crystal & symmetry & system & experiment & theory & remark & result \\
\hline
Si6Sn5Ge & P31m, trigonal & - & - & r²SCAN & - & hole mass (harmonic mean over directions) 0.130 m_e; shear modulus (Hill average) 44.13 GPa; Young's modulus (Hill average) 108.3 GPa; highest zone-centre vibration of the computed cell 445.7 cm⁻¹; energy of mixing from SiGe and SiSn in the P-6m2 structure 10.61 meV/atom; Poisson's ratio (Hill average) 0.227 \\
B2 AlCo & Pm-3m, cubic & - & - & LDA & - & density of states within about 0.4 eV of the Fermi level 0.506 states/eV per atom \\
HfMoN2 & P-6m2, hexagonal & - & - & r²SCAN & - & density of states within about 0.4 eV of the Fermi level 0.261 states/eV per atom \\
Bi2Te2S & R-3m & sheet, 2 layers & bulk Bi2Te2S (R-3m): band gap 0.22 eV (polycrystal, from the Seebeck coefficient against temperature) & r2SCAN+rVV10 & - & calculated smallest direct gap 0.801 eV \\
orthorhombic ZnCl2 (1 0 0) & - & film thickness 12.8 Å & - & GGA-PBEsol & - & electron affinity 3.9 eV \\
rutile VO2 & P42/mnm, tetragonal & - & - & RPBE & - & density of states within about 0.2 eV of the Fermi level 0.533 states/eV per atom; spin polarisation near the Fermi level 99.90 %; largest spin moment on one atom 1.067 μB \\
PtNiSi & I-4m2 & (100) surface, 3.9 Å film & - & r²SCAN & - & density of states within about 0.2 eV of the Fermi level 0.485 states/eV per atom \\
hcp Co & P63/mmc, hexagonal & Fe_Co defect, sublattice concentration 1/36 & - & GGA-PBEsol & - & density of states within about 0.4 eV of the Fermi level 0.987 states/eV per atom; spin polarisation near the Fermi level -46.09 %; net spin moment of the cell 58.01 μB; largest spin moment on one atom 2.463 μB \\
Pd (0 0 1) & - & film thickness 7.9 Å & Pd (fcc, Fm-3m): mean surface energy 2.1 J/m² & GGA-PBEsol & - & surface energy 1.9 J/m² \\
AuCu3-type YIn3 & Pm-3m, cubic & V_In^{0} defect, 32-atom cell, In-rich growth conditions & - & r²SCAN & doubtful: it includes the strain energy of another functional's geometry & formation energy 0.8 eV \\
CaAg & P4/mmm, tetragonal & - & - & GGA-PBE & doubtful: the cell and its end members may not have kept one structure & energy of mixing from Ca and Ag in the Fm-3m structure -320.4 meV/atom \\
TaMoSe4 & Cm, monoclinic & V_Se^{0} defect (site 2 of 4), 36-atom supercell, referenced to the pure elements & - & r²SCAN & doubtful: it includes the strain energy of another functional's geometry & formation energy 2.7 eV \\
TiIrO4 & Cmmm & neutral O vacancy (next to 1 Ir and 2 Ti), 24-atom cell & - & PBEsol+U & - & density of states within about 0.4 eV of the Fermi level 0.429 states/eV per atom \\
YSc2N3 & P2/m, monoclinic & - & - & PET-MAD-S 1.6 (machine-learned potential) & - & formation energy -2.1 eV per atom \\
VSb2 (1 0 1) & I4/mcm, tetragonal & film thickness 6.3 Å & - & GGA-PBEsol & - & surface energy 0.9 J/m² \\
ScBi3O4S2 & Amm2, orthorhombic & - & - & GGA-PBEsol & - & mean distance from Sc to its 4 nearest neighbours 2.080 Å \\
MgZn2Te3 & - & (100) slab, ≈11-Å-thick layer, film plane {110} in the underlying cubic frame, outermost Te exchanged for Se & - & PBE+D4 & - & electron affinity 3.8 eV \\
Rb3BrI2 (1 1 0) & P4/mmm, tetragonal & film thickness 12.1 Å & - & vdW-DF-C09 & - & electron affinity 1.2 eV \\
Sb8Se3S9 & Pm & - & - & LDA & - & hole mass (harmonic mean over directions) 0.868 m_e \\
Ba2ScTaS6 & R-3 & (11-20) surface, 3.5 Å film & - & HSE & - & calculated smallest direct gap 1.019 eV \\
ordered Si0.5Ge0.5 & Cm, monoclinic & V_Si^{0} defect (site 5 of 5), 30-atom cell, Si-rich growth conditions & - & MACE-MPA-0 (machine-learned potential) & - & formation energy 2.3 eV \\
TaGe2 & P6222 & (0001) surface, 4.5 Å film & - & MACE-MPA-0 (machine-learned potential) & - & surface energy 1.3 J/m² \\
Sb2Se3 & Pnma, orthorhombic & 2D form, thickness 1 layer & - & PBE+D3(BJ) & - & mean electron effective mass 0.14 electron masses \\
SrIn2As2 (11-20) & P63/mmc, hexagonal & film thickness 8.6 Å & - & GGA-PBE & - & electron affinity 3.4 eV \\